1. ZnN6 in C2, neutral N vacancy (VN) (site 6 of 8), 42-atom cell: HSE06 mean outward displacement of first-shell atoms from the defect site -0.552 Å, maximum host-atom displacement 1.215 Å
2. K3OBr in P4/mbm, (101) surface, 10.6 Å film: HISS electron affinity χ 0.68 eV
3. Zr5SnSb2 in C2/c, neutral H interstitial defect (H_i), 32-atom cell, from the pure elements: PET-MAD-S 1.6 (machine-learned potential) formation energy -0.19 eV
4. SnSi10C in Pm, neutral Si-on-Sn antisite (SiSn), 72-atom cell, from the pure elements: PBEsol formation energy -0.51 eV
5. Fe2Co4CGe2, (101)-oriented film, about 12 Å thick ({111} on the underlying cubic axes), with Rh for the outermost Co: PBEsol work function φ 4.74 eV
6. Pt2NiCu3 in C2/m: EAM (force field) V/N 12.1 A^3/atom
7. La4SbSe2S in Imma, (110) surface, 12.2 Å film: LDA work function φ 3.05 eV
8. ilmenite-type NaMnCl3, (10-11) surface, 16.2 Å film: HSE12s ionization potential (IP) 7.36 eV
9. ZrB12 in Fm-3m, (001) surface, 3.7 Å film: MVS theoretical E_gap 0.00 eV; vs measured: bulk ZrB12 (Fm-3m): band gap 0 eV (a metal, no gap)
10. Sc4PtCu2Ga in R-3m, (10-10) surface, 6.6 Å film: vdW-DF3-opt2 (remark: doubtful: it includes the strain energy of another functional's geometry) surface energy σ 1.63 J/m^2
11. Yb2O2Se in P-3m1: PBEsol median of the energy distribution of optical transitions 6.856 eV
12. HfCrFeAl in F-43m, (110) surface, 6.5 Å film: PBEsol mean NN distance 2.571 Å, separation of the film's two opposite outermost atomic planes 4.402 Å, shortest interatomic distance 2.500 Å